Calculated properties

When Ti3VSi8 (space group C222) (+2% biaxial strain in the (001) plane) is calculated with PBEsol, the calculated Eg is 0.00 eV.
We ran HSE06 on a two-dimensional structure of ordered Bi2Se1.5Te1.5 and found that its calculated Eg is 1.31 eV.
When titanium platinum nickel silicide (Ti2PtNiSi2) (space group Pmn2_1, orthorhombic) (+1.5% (010) biaxial strain) is calculated with SCAN, the calculated Eg is 0.00 eV.
When gallium aluminum nitride (Ga2AlN3) (space group P3m1, trigonal) (+1.5% (0001) biaxial strain) is calculated with HSE06@PBE, the calculated Eg is 3.58 eV. As measured, Ga2AlN3 (alloy, P63mc) has a band gap of 4.09 eV (film, photoluminescence peak).
We ran GW (G0W0@PBE) on Ga2BN3 (space group R3, rhombohedral) and found that its calculated Eg is 3.97 eV.
We ran PBEsol on lanthanum lutetium indium oxide (LaLuIn2O6) (space group R32, rhombohedral) and found that its calculated Eg is 2.65 eV.
We ran GW (G0W0@LDA) on rock-salt LiCl (space group Fm-3m) and found that its calculated Eg is 8.97 eV. Experimentally, it has a band gap of 9.4 eV.
When ordered LiCl0.5I0.5 (space group R-3m, rhombohedral) is calculated with GW (G0W0@PBE), the calculated Eg is 5.26 eV.
When ordered Ba0.75Sr0.25O (space group Pm-3m, cubic) (+0.75% [110]/[001] shear strain) is calculated with LDA, the calculated Eg is 1.78 eV.
When β-mercury sulfide (space group F-43m, cubic) is calculated with LDA (VWN), the calculated Eg is 0.00 eV. Experiment gives HgS (F-43m) an optical gap of 0.54 eV (film, absorption edge from transmission and reflection).
We ran revPBE on ordered Hf0.5Ti0.5Te2 (space group P-4m2, tetragonal) and found that its calculated Eg is 0.00 eV.
When ordered Rb0.5Li0.5Se (space group P6_3/mmc, hexagonal) (in the KLiSe2 lattice) is calculated with PBEsol, the calculated Eg is 0.74 eV.
We ran PBEsol on SiP2O7 (space group P63/m) (+2% biaxial strain in the (0001) plane) and found that its calculated Eg is 5.83 eV.
When barium scandium tantalum oxide (Ba2ScTaO6) (space group Pmm2, orthorhombic) (+3% strain applied along the [100] axis) is calculated with B3LYP, the calculated Eg is 2.84 eV. In experiments on unstrained Ba2ScTaO6 (Fm-3m), the band gap is 4.66 eV (powder, diffuse reflectance).
When Sc8O8STe3 (space group P4/mmm) (on the lattice of Y8O8STe3) is calculated with PBEsol (remark: doubtful: the gap is so narrow that the bands may be crossed or inverted), the calculated Eg is 0.03 eV.
When BaS2 (space group C2/c) (+4.5% shear strain between [100] and [010]) is calculated with r2SCAN, the calculated Eg is 1.78 eV. Experiment gives BaS2 (C2/c) a band gap of 2.72 eV (nanostructure, diffuse reflectance).
We ran rev-vdW-DF2 on yttrium orthoaluminate (space group R-3c, rhombohedral) (+1% equibiaxial strain in (0001), other strain components zero) and found that its calculated Eg is 5.05 eV.
We ran LDA on Ge2As2Te5 (space group P-3m1, trigonal) (ordered, space group P-3m1, 29% unlike pairs) and found that its calculated Eg is 0.38 eV.
We ran PBE on Al3P2As (space group P3m1) (+1.5% uniaxial strain along [0001], other dimensions held) and found that its calculated Eg is 1.35 eV.
We ran PBE0@PBE on Zr2SnSiO8 (space group Pmmm) and found that its calculated Eg is 4.30 eV.
We ran PBEsol on tin silicide (Sn5Si) (space group P3m1, trigonal) and found that its calculated Eg is 0.00 eV.
When TiIn2 (space group I4/mmm) is calculated with PBEsol, the calculated Eg is 0.00 eV.
We ran HSEsol on cubic antiperovskite Ca3NBi and found that its calculated Eg is 1.00 eV.
We ran LDA on Fe3Co intermetallic (space group Pm-3m, cubic) (remark: doubtful) and found that its calculated Eg is 0.00 eV.